Computed values

Task: estimate the DFT (LDA) result for fluorite TiO₂.
Answer: volume 8.9 Å³ per atom
In the lab, TiO2 (P42/mnm) shows a volume of 10.40 Å³/atom (diffraction).

Q: What does PBE+D3 give for B₂AlP₂As (P3m1) (+2.4% axial strain in the [0001] direction)?
A: The minimum optical phonon frequency ω_min at the Γ point (imaginary modes negative) is 108.2 cm^-1.

Task: estimate the DFT (PBE) result for double perovskite Ba₂LuNbO₆.
Answer: average high-frequency dielectric constant 4.788, zero-frequency electronic refractive index (directional average) 2.188 and linear birefringence (e-ray index minus o-ray index) 0.000

Q: What does DFT (PBEsol) give for Co₂Cu (I4/mcm)?
A: The cell length a is 5.508 angstrom, the unit cell dimension c is 4.477 angstrom, the ρ is 8.873 g/cm3 and the mean nearest-neighbour (NN) spacing is 2.216 angstrom.

Q: What does PBEsol+D3(BJ) give for brownmillerite-type Sr₂In₂O₅?
A: The volume is 15.3 Å³ per atom.
As measured, it has a volume of 15.46 Å³/atom (diffraction).

Q: What does MACE-MPA-0 (machine-learned potential) give for VWN₂ (Imm2) (+0.8% axial strain in the [001] direction)?
A: The volume is 9.4 Å³ per atom.

Q: What does DFT (PBEsol) give for spinel ZnIn2O4 (Fd-3m) (+2% uniaxial strain along [110])?
A: The ρ is 6.642 g/cm3, the mean nearest-neighbour (NN) spacing is 2.071 angstrom, the shortest center-to-vertex distance in the O coordination polyhedron is 2.022 angstrom, the maximum distance from O to its first-shell neighbors is 2.194 angstrom and the average strain perpendicular to the loading direction is -0.634 %.

Task: estimate the GFN1-xTB (tight binding) result for Ti₃CN₂ (Immm).
Answer: volume 9.4 Å³ per atom